First-principles data

| compound | symmetry | theory | remark | magnetic moment [μB per atom] | lab value |
|---|---|---|---|---|---|
| Na-Li-Sm-Tl compound NaLi$_2$Sm$_2$Tl$_4$ | I4/mmm | r²SCAN | 4f moments left out | 0.0 | - |
| Y$_3$C$_2$ (yttrium carbide) | P-3m1 | r²SCAN+rVV10 | - | 0.0 | - |
| δ-TiH2 | Fm-3m | r²SCAN | the magnetic order is undecided | 0.1 | - |
| Au-Sn compound Au$_4$Sn$_5$ | Imm2 | r²SCAN+rVV10 | - | 0.0 | - |
| Ba-Sr-Hg compound Ba$_2$SrHg$_2$ | I4/mmm | r²SCAN+rVV10 | - | 0.0 | - |
| IrAlSi (iridium aluminum silicide) | F-43m | PBEsol | - | 0.0 | - |
| La$_2$O$_2$Po | I4/mmm | r²SCAN | - | 0.0 | - |
| MoB3 | R-3m | r²SCAN | - | 0.0 | - |
| F$_8$Hg$_3$MoO$_2$Ti | P1 | r²SCAN | - | 0.0 | - |
| Na2C2O4 | I41/amd | PBEsol | - | 0.0 | - |
| Li-Ag compound LiAg$_2$ | P6/mmm | r²SCAN | - | 0.0 | - |
| RbInMo$_2$O$_8$ (rubidium indium molybdenum oxide) | R-3 | r²SCAN | - | 0.0 | - |
| AsCeNOs | P4/nmm | r²SCAN | - | 0.0 | - |
| Rb2NaAs | P63/mmc | r²SCAN+rVV10 | - | 0.0 | - |
| LiBa$_2$CuH$_6$ (lithium barium copper hydride) | P4/mmm | HSE06 | - | 0.0 | - |
| GeSe$_4$SnSr | P2$_1$ | r²SCAN+rVV10 | - | 0.0 | - |
| Ca$_2$PbCl$_6$ (calcium lead chloride) | Pnnm | PBEsol | - | 0.0 | - |
| AcRhC (actinium rhodium carbide) | P4$_2$/mmc | PBEsol | - | 0.0 | - |
| Pb3SI3Br | P21/m | HSE06+D3 | - | 0.0 | - |
| NaAlTe$_2$ (sodium aluminum telluride) | I4/mcm | r²SCANh | - | 0.0 | - |
| BCl$_2$Hf$_2$ | P-3m1 | r²SCAN+rVV10 | - | 0.0 | - |
| Li$_2$WO$_4$·H$_2$O | P2$_1$ | PBEsol | - | 0.0 | - |
| RbCu4SeS2 | Cmcm | r²SCAN+rVV10 | - | 0.0 | - |
| AlPO4 | I-4 | HSE06 | - | 0.0 | - |
| inverse Heusler Fe$_2$RuSi | - | r²SCAN | - | 1.3 | Fe2RuSi (Fm-3m): saturation moment per atom 1.218 μB (saturation magnetization at 5 K) |
| WO3 | P31m | r²SCAN+U | - | 0.0 | - |
| FNTh | P4/nmm | HSE06 | - | 0.0 | - |
| BK$_2$NaP$_2$ | C2/m | r²SCAN+rVV10 | - | 0.0 | - |
| SrMnZnAs2 | P3m1 | r²SCAN | - | 0.0 | - |
| Tl$_2$Sn$_2$S$_3$ (thallium tin sulfide) | C2/c | r²SCAN | - | 0.0 | - |
| As$_2$BaHfO$_6$ | P-3m1 | PBEsol | - | 0.0 | - |
| BaNi$_2$Sb$_2$ (barium nickel antimonide) | I4/mmm | PBEsol | - | 0.0 | - |